Within r2SCAN, Fe5Al4Si (P4/mmm) (no spin) is found to have a mean atomic volume of 11.2 Å3/atom.
Within r2SCAN, SnMoO2 (C2/m) is found to have a mean atomic volume of 14.7 Å3/atom.
Within r2SCAN, G-phase Hf6Co7Al16 is found to have a mean atomic volume of 14.6 Å3/atom.
Li2(BF4)F (I41/amd) was studied in r²SCAN+rVV10, where its mean atomic volume equals 9.7 Å3/atom.
Cr3B4 (Immm) was studied in PBEsol, where its mean atomic volume equals 7.8 Å3/atom. In the lab, Cr3B4 (Immm) shows a volume of 8.20 Å³/atom (diffraction).
MgFeGaO4 (P4122) was studied in r²SCAN+U, where its mean atomic volume equals 10.3 Å3/atom.
Eu3InO (Pm-3m) was studied in r2SCAN, where its mean atomic volume equals 25.6 Å3/atom.
Within PBEsol, low-temperature Mn4Al11 is found to have a mean atomic volume of 13.7 Å3/atom. Experiment gives Mn4Al11 (P-1) a volume of 14.45 Å³/atom (diffraction).
TlSe-type InGaTe2 was studied in r²SCAN+rVV10, where its mean atomic volume equals 29.8 Å3/atom.
double perovskite Cs2AgInF6 (Fm-3m) was studied in r²SCAN+rVV10, where its mean atomic volume equals 18.1 Å3/atom.
Within r2SCAN, Li6MgGa2 (R-3m) is found to have a mean atomic volume of 16.4 Å3/atom.
Within r2SCAN, AuCu3-type YTl3 (Pm-3m) is found to have a mean atomic volume of 26.5 Å3/atom. Experiment gives it a volume of 25.63 Å³/atom (diffraction).